Crystal & Space group & Case & Functional & Remark & Result & lab value \\
\hline
SrCr2SiO6 & Cc, #9 & - & r2SCAN meta-GGA & - & magnetization M 0.60 μB per atom & - \\
InGa4YN6 & Cm, #8 & - & DFT-LDA & doubtful: it includes the strain energy of another functional's geometry & formation enthalpy -0.72 eV per atom & - \\
InSe & - & atomically thin sheet, in-plane strain: +0.5%, biaxial & r2SCAN+D4 & - & CBM depth below vacuum 4.28 eV & - \\
FeB4 & Pnnm & - & DFT (PBE) & - & near-Fermi-level density of states (DOS, window half-width ≈ 0.2 eV) 0.312 states/eV per atom & - \\
HfCoPt2Si4 & Pm, #6 & - & PET-OMat-S (machine-learned potential) & - & G_Hill 54.68 GPa; Hill-averaged Young's modulus 144.5 GPa; Voigt-Reuss-Hill Poisson ratio ν_VRH 0.322; polycrystalline P-wave velocity 4.486 km/s; polycrystalline transverse sound velocity 2.301 km/s; elastic Debye temperature θ_D 312.0 K & - \\
zinc-blende InSb & F-43m & +1% uniaxial strain along [110] & DFT (PBE) & - & volume per atom 36.7 Å^3/atom & unstrained InSb (F-43m): volume = 33.98 Å³/atom (diffraction) \\
ZB InAs & - & +1.5% strain along the [111] axis, no transverse cell relaxation & DFT (PBEsol) & without LO-TO splitting & top zone-centre optical mode 204 cm^-1 & unstrained InAs (zincblende, F-43m): highest zone-centre phonon = 217.4 cm⁻¹ (300 K, polarized micro-Raman) \\
In4Te2SeS & P3m1, #156 & P3m1 atomic arrangement with 0% mixed pairs & PBE+D3(BJ) & - & energy relative to the P3m1 ordering with 25% unlike pairs -1.309 meV atom⁻¹ & - \\
RhCo & R-3m & -2% biaxial strain in the (11-20) plane & DFT (PBEsol) & - & near-Fermi-level density of states (DOS, window half-width ≈ 0.2 eV) 1.268 states/eV per atom; ⟨v_F⟩ 3.532 10⁵ m/s; degree of spin polarisation around E_F -13.02 %; largest local magnetic moment (spin contribution) 1.614 μ_B; E_strained − E_unstrained 16.70 meV atom⁻¹; mean in-plane stress σ_∥ (positive = tensile) -11.07 GPa & - \\
ZrSnSe4 & Cmmm, #65 & - & DFT-LDA & - & formation enthalpy -0.68 eV per atom & - \\
Al7P3As4 & C2, #5 & (001) biaxial strain, ε = -1% & DFT (PBE) & doubtful & average electron effective mass 0.33 m₀ & - \\
MgSn5O6 & P4mm, #99 & (001) biaxial strain, ε = -1.5% & r2SCAN+D3(BJ) & - & volume per atom 17.0 Å^3/atom & - \\
Ca4PdO6 & R-3c, #167 & (0001) biaxial strain, ε = -1.2% & LAK & - & harmonic average of the effective mass of holes over crystal directions 2.061 m₀; E_strained − E_unstrained 2.276 meV atom⁻¹; mean in-plane stress σ_∥ (positive = tensile) -2.580 GPa & - \\
HfTi3Si8 & C222, #21 & - & PET-MAD-S 1.6 (machine-learned potential) & - & G_Hill 105.0 GPa; Hill-averaged Young's modulus 248.0 GPa & - \\
In2GaAlN4 & Pm & - & DFT (PBEsol) & - & harmonic average of the effective mass of holes over crystal directions 0.289 m₀ & - \\
InGaNSb & P3m1, #156 & (0001) biaxial strain, ε = -1% & DFT (PBEsol) & - & unit cell dimension a 3.832 angstrom; c-axis length 6.657 angstrom; theoretical density 6.284 g/cm³; avg. NN distance r_NN 2.176 angstrom; shortest N nearest-neighbour distance 1.930 angstrom; longest center-to-vertex distance in the N coordination polyhedron 1.930 angstrom & - \\